(100) tetragonal Si5C surface [I-4m2], d_slab = 7.1 Å, hydrogen termination | PBEsol | E_vac − E_CBM 3.99 eV
Bi2Te2Se, freestanding sheet, with -1% equibiaxial strain applied in the sheet plane | HSE06 | E_vac − E_CBM 4.23 eV
(010) orthorhombic ZrO2 surface [Pnma], 8.0 Å slab | HSE06 | E_vac − E_CBM 2.38 eV; vs measured: ZrO2 (phase not stated): electron affinity = 2.4 eV
Cd2AsCl [P3m1], (11-20) surface, 8.9 Å film | HSE06 | E_vac − E_CBM 4.09 eV
monoclinic Hf2ZrSe6 [C2/m], freestanding sheet, layer number N = 1 | LDA | E_vac − E_CBM 5.36 eV
(11-20) trigonal MgZnPI surface [P3m1], 6.4 Å slab | PBE | E_vac − E_CBM 3.53 eV
(110) zinc-blende AlSb surface, 17.6 Å slab | PBE | E_vac − E_CBM 4.11 eV; vs measured: electron affinity = 3.6 eV (single crystal, (110) face, 300 K)
Pt4SSe7 [Pm], sheet, 2 layers | PBEsol (remark: doubtful) | E_vac − E_CBM 4.53 eV
monoclinic SnSSe [P2/m], freestanding sheet, layer number N = 1 | LDA | E_vac − E_CBM 5.76 eV
(110) tetragonal CsBrF surface [I4/mmm], 9.1 Å slab | LDA | E_vac − E_CBM 3.37 eV
(11-20) rhombohedral InAlPAs surface [R3m], 4.0 Å slab | LDA | E_vac − E_CBM 3.94 eV
(110) tetragonal MgZnO2 surface [P4/mmm], 8.5 Å slab | HSE03 | E_vac − E_CBM 2.75 eV
(010) orthorhombic GeSi3 surface [Imm2], d_slab = 6.4 Å, hydrogen termination | r²SCAN | E_vac − E_CBM 3.48 eV
zinc-blende InP [F-43m], (110) surface, 4.2 Å film | PBE | E_vac − E_CBM 3.58 eV; vs measured: electron affinity = 4.4 eV ((110) face, derived from the photoelectric threshold)
HfSiO4 [I41/amd], (110) surface, 9.3 Å film | HSE06@PBE | E_vac − E_CBM 2.89 eV
(10-10) 2H-AlP surface, 6.7 Å slab | PBE+D3(BJ) | E_vac − E_CBM 3.94 eV